DFT results

crystal	space group	case	observed	functional	remark	theoretical band gap Eg [eV]
YGa6 intermetallic	P4/nbm, #125	-	-	HSE06	-	0.00
RuPt2Au intermetallic	R-3m, #166	(11-20)-oriented surface, 5.5 Å film	-	SOGGA	-	0.00
Sc3SiSe	-	slab model of the (100) surface, about 15 Å thick (on the ordered crystal's own axes), with Ga for the outermost Sc	-	HSE06	-	0.00
RuPb2 intermetallic	I4/mcm, #140	-	-	HSE06	-	0.00
body-centered cubic Ta	-	(001)-oriented surface, 14.8 Å film	bulk Ta (Im-3m): band gap 0 eV (a metal, no gap)	HSE06	-	0.00
TaNi2Al5 intermetallic	I4/mmm, #139	(100)-oriented surface, 9.8 Å film	-	PBEsol	-	0.00
thallium telluride (Tl2Te3)	C2/c, #15	(010)-oriented surface, 12.9 Å film	bulk Tl2Te3 (C2/c): band gap 0.68 eV	HSE06	-	1.21
Zr2TaFe intermetallic	P4mm, #99	(110)-oriented surface, 4.4 Å film	-	HSE06	-	0.00
Mn2FeCo intermetallic	R3m, #160	(11-20)-oriented surface, 4.9 Å film	-	PBEsol	doubtful	0.00
sodium terbium selenide (NaTbSe2)	R-3m, #166	-	-	TM	-	0.00
BaRh2In intermetallic	R-3m, #166	(10-10)-oriented surface, 6.7 Å film	-	HSE06	-	0.00
beryllium arsenide (BeAs2)	P2_1/c, #14	(001)-oriented surface, 11.0 Å film	-	PBEsol	-	0.33
ScZnIn intermetallic	P6_3mc, #186	-	-	HSE06	-	0.00
barium rhodium fluoride (BaRh2F12)	P-1, #2	ultrathin sheet, 2 layers	-	HISS	-	3.10
strontium nitride (SrN)	C2/m, #12	(001)-oriented surface, 13.3 Å film	-	PBEsol	-	0.00
Ca7Pd2Au2 intermetallic	Imm2, #44	-	-	PBEsol	-	0.00
barium copper arsenide (BaCuAs)	P2_13, #198	(001)-oriented surface, 6.6 Å film	-	LDA	-	0.59
YSc2Cu intermetallic	-	slab model of the (110) surface, about 8 Å thick (on the ordered crystal's own axes)	-	HISS	-	0.00
vanadium iridium carbide (V2IrC)	R3m, #160	(11-20)-oriented surface, 8.5 Å film	-	r2SCAN	-	0.00
ordered Hf2Ge0.5Si0.5	P4/mcc, #124	(101)-oriented surface, 4.1 Å film	-	HSE06	-	0.00
TaRhCoZn intermetallic	I-4m2, #119	(100)-oriented surface, 8.0 Å film	-	HSE12+SOC	-	0.00
tantalum titanium oxide (TaTi2O6)	P4_2/mnm, #136	-	-	BLYP	-	0.00
CoAu5 intermetallic	P4/mmm, #123	(101)-oriented surface, 11.1 Å film	-	r2SCAN	-	0.00
ordered Sn0.25Ge0.75S0.5Se0.5	Cm, #8	-	-	HLE16	-	0.46
Fe6Co	R-3m	-	-	HSE06	-	0.00
lanthanum ruthenium boride (LaRu2B2)	Fddd, #70	-	-	HSE03	-	0.00
YAg2In intermetallic	-	slab model of the (110) surface, about 10 Å thick, with Cd for the outermost Ag	-	PBEsol	-	0.00
K2HF	R-3m	-	-	LDA	-	3.15
MgIrRhAl	F-43m	(110) surface, 6.4 Å film	-	HSE12s	-	0.00
MgPtAgGa	F-43m	(110) surface, 6.7 Å film	-	HISS	-	0.00
silver sulfide (AgS2)	Pa-3, #205	(001)-oriented surface, 15.3 Å film	-	HISS+SOC	-	0.00
Fe7Pt6 intermetallic	R-3m, #166	(10-11)-oriented surface, 8.1 Å film	-	r2SCAN	-	0.00